Computed values

DFT-r2SCAN gives ordered Ga0.8Al0.2Sb in Cm (+1.6% biaxial strain in the (11-20) plane) a lattice constant a of 7.650 angstrom, a unit cell dimension b of 4.313 angstrom, a lattice constant c of 18.18 angstrom, a mass per unit volume of 5.115 g/cm3, a mean nearest-neighbour (NN) spacing of 2.672 angstrom and a d_min(Ga–first shell) of 2.670 angstrom. DFT-HSE06 gives YbFe2O4 in C2/m (remark: 4f moments left out) a net magnetization of 0.00 Bohr magnetons per atom. PET-OMat-S (machine-learned potential) predicts that MgIrRhAl in F-43m (+2% biaxial strain in the (001) plane) has a mean atomic volume of 14.6 Å³/atom. DFT-PBEsol gives Nb3Au in Pm-3n (-3% biaxial strain in the (111) plane) a N(E) within ~0.2 eV of EF of 1.262 states/eV per atom, an elastic strain energy of 21.73 meV/atom and an average in-plane normal stress (+ tensile, − compressive) of -7.264 GPa. MACE-MPA-0 (machine-learned potential) gives copper germanium selenide in Cm a mean atomic volume of 22.4 Å³/atom. Experimentally, Cu2GeSe3 (Cc) has a volume of 21.48 Å³/atom (293 K, diffraction). DFT-PBEsol predicts that MgSnS3 in C2/c (remark: doubtful) has a hole effective mass (harmonic mean over directions) of 1.612 m0. DFT-r2SCAN predicts that Hf6AlGa2N3 in C2/m has a mass per unit volume of 11.44 g/cm3, a mean nearest-neighbour (NN) spacing of 2.402 angstrom, a lattice constant a of 5.527 angstrom, a unit cell dimension b of 9.576 angstrom, a lattice constant c of 7.255 angstrom and a conventional unit-cell parameter β of 104.7 °. PET-OMat-S (machine-learned potential) gives Ni6CuAgGa4 in I4/mmm (remark: doubtful: it relaxed to a cell whose proportions differ from the given one's by over 8%) a mean atomic volume of 12.5 Å³/atom. DFT-r2SCAN gives Pd6Au5Ag in P2/m a formation energy of -0.10 eV per atom. PBEsol+DMFT gives Co4Pd5Ni in P2/m a largest paramagnetic-state d-shell local moment at long times of 1.809 μB and a maximum short-time (τ = 0) d-shell moment of 1.953 μB. DFT-r2SCAN predicts that PtAg7 in Fm-3m has a mean atomic volume of 16.9 Å³/atom. MACE-MPA-0 (machine-learned potential) gives AuZn5 in Cmmm a bulk modulus B of 82 GPa. DFT-HSE06 predicts that cesium lead tribromide in Cmcm (-2% uniaxial strain along [100]) has a lattice constant a of 4.443 angstrom, a unit cell dimension b of 15.52 angstrom, a lattice constant c of 11.48 angstrom, a mass per unit volume of 4.866 g/cm3, a mean nearest-neighbour (NN) spacing of 3.159 angstrom and a d_min(Pb–first shell) of 3.019 angstrom. Experiment gives unstrained CsPbBr3 (orthorhombic, Pnma) a density of 4.86 g/cm³. MACE-MPA-0+D3(BJ) (machine-learned potential) predicts that C3S8 in P-1 (remark: without LO-TO splitting) has a top zone-centre optical mode of 1392 cm^-1. DFT-HSE06 predicts that BaLiNiF6 in C2 has a calculated energy gap of 3.05 eV. N12-SX gives ordered In0.5Ga0.5S0.25Se0.75 in Pm (-2.4% biaxial strain in the (001) plane) a calculated energy gap of 2.16 eV. HSE12s gives AlB2 in P6/mmm a N(E) within ~0.2 eV of EF of 0.107 states/eV per atom. DFT-r2SCAN predicts that Hf3Mo2C3N2 in I4/mmm has a formation energy of -0.96 eV per atom. DFT-PBEsol predicts that monoclinic sodium antimony disulfide (started as P-1) has a calculated Eg (direct) of 0.512 eV. Experiment gives NaSbS2 (alloy, Fm-3m) a smallest direct gap of 2.0 eV (film, optical absorption). DFT-PBEsol gives GaP in R-3m (+3% shear strain between [11-20] and [1-100]) an elastic strain energy of 3.075 meV/atom and a τ of 1.625 GPa. TPSSh predicts that PbHg2S2Se in Cmc21 has a calculated energy gap of 2.01 eV. DFT-r2SCAN gives an isolated sheet of TiSnTeS3 (on the lattice of ZrSnTeS3) a mean nearest-neighbour (NN) spacing of 2.528 angstrom, a thickness between the outermost atoms of 3.183 angstrom and a mean distance between the titanium site and the 4 closest atoms of 2.428 angstrom. r²SCAN+D3(BJ) gives C4H16B5NO11 in P1 (+0.75% biaxial strain in the (001) plane) (remark: doubtful: the cell isn't fully relaxed) a CBM effective mass of 0.71 m0. MS-PBEl predicts that Mn2Pd3Al in P4mm (spins ferromagnetic) (remark: doubtful: it includes the strain energy of another functional's geometry) has a formation energy of -0.48 eV per atom.